Simulation summary

HSE gives pyrochlore Er2Pt2O7 (remark: 4f levels left out) a theoretical band gap of 3.23 eV.

HSE06+D3 gives SiSe2 (I-42d) a theoretical band gap of 3.03 eV. Measurements on SiSe2 (phase not stated) find a band gap of 2.4 eV.

r2SCAN+U gives A-site-ordered perovskite YCu3Cr4O12 a theoretical band gap of 0.60 eV.

HSE gives monoclinic YO(OH) a theoretical band gap of 5.78 eV.

HSE predicts that Ag2 Ge1 Se4 Sr1 (I222, no. 23) has a theoretical band gap of 0.78 eV.

HSE gives tetragonal YOF a theoretical band gap of 6.64 eV. Experiment gives YOF (R-3m) a band gap of 7.2 eV (powder).

DD-RSH-CAM with spin-orbit coupling predicts that Ga1 Ge1 Se1 (R-3m, no. 166) has a theoretical band gap of 1.21 eV.

HSE gives Al1 Au1 S4 Zn2 (I-42m, no. 121) a theoretical band gap of 2.49 eV.

r2SCAN+rVV10 gives walstromite (BaCa2Si3O9) a theoretical band gap of 5.49 eV.

G0W0 with spin-orbit coupling predicts that Be2GeSiN4 (I-4) has a theoretical band gap of 5.39 eV.

HSE predicts that La2 Mn1 O6 Ti1 (P21/c, no. 14) has a theoretical band gap of 3.08 eV.

HSE predicts that Br1 Cl1 Te2 (C2/m, no. 12) has a theoretical band gap of 1.44 eV.

G0W0 with spin-orbit coupling predicts that Ge1 P4 Sn1 Zn2 (I-4, no. 82) has a theoretical band gap of 1.91 eV.

HSE gives In1 O1 (I4/mmm, no. 139) a theoretical band gap of 1.72 eV.

HSE predicts that B3 Ba4 La1 O10 (Cm, no. 8) has a theoretical band gap of 5.44 eV.

HSE gives Sr6CdZr(BO3)6 (R-3) a theoretical band gap of 5.92 eV.

r²SCAN gives Al4 Gd1 Nd3 O12 (Pm, no. 6) (remark: 4f levels left out) a theoretical band gap of 4.41 eV.

HSE gives Cl6 Li1 Rb2 Tb1 (Fm-3m, no. 225) (remark: 4f levels left out) a theoretical band gap of 6.41 eV.

HSEsol gives Na2PbBr4 (Cmmm) a theoretical band gap of 3.95 eV.

DD-r2SCANH with spin-orbit coupling predicts that Bi2 O9 Sr1 Ta2 (I4/mmm, no. 139) has a theoretical band gap of 3.67 eV. Experiment gives Bi2 O9 Sr1 Ta2 (Cmc21) a band gap of 3.94 eV (photoconductivity).

HSE gives RbNa2HoI6 (C2) (remark: 4f levels left out) a theoretical band gap of 4.51 eV.

r²SCAN predicts that Ni2 O7 V2 (P21/c, no. 14) has a theoretical band gap of 2.02 eV.

HSE gives Ga2 O7 Si2 (C2/c, no. 15) a theoretical band gap of 5.94 eV.

HSE gives Ba2 O7 Ta2 (Cmcm, no. 63) a theoretical band gap of 4.39 eV.

r²SCAN gives Ag6 Sn1 Zn1 (Pmm2, no. 25) a theoretical band gap of 0.00 eV.

r²SCAN gives Ge2 Mg1 N2 Sr2 (P21/m, no. 11) a theoretical band gap of 0.00 eV.

G0W0 with spin-orbit coupling predicts that Cl1 N1 Zn2 (Pna21, no. 33) has a theoretical band gap of 4.12 eV. In experiments on Cl1 N1 Zn2 (Pna21), the band gap is 3.21 eV.

HSE predicts that Cd1 Mg2 Se3 (Cc, no. 9) has a theoretical band gap of 2.89 eV.

HSE gives Cu1 In2 Li1 Se4 (I-4, no. 82) a theoretical band gap of 1.53 eV. As measured, Cu1 In2 Li1 Se4 (alloy, I-42d) has a band gap of 1.5 eV.

HSE gives Ag1 Cd1 O2 (P-1, no. 2) a theoretical band gap of 1.45 eV.

r2SCAN+rVV10 predicts that Be2PN3 (Cmc21) has a theoretical band gap of 5.48 eV.

r²SCAN gives Ge1 Pt1 Y2 (Amm2, no. 38) a theoretical band gap of 0.00 eV.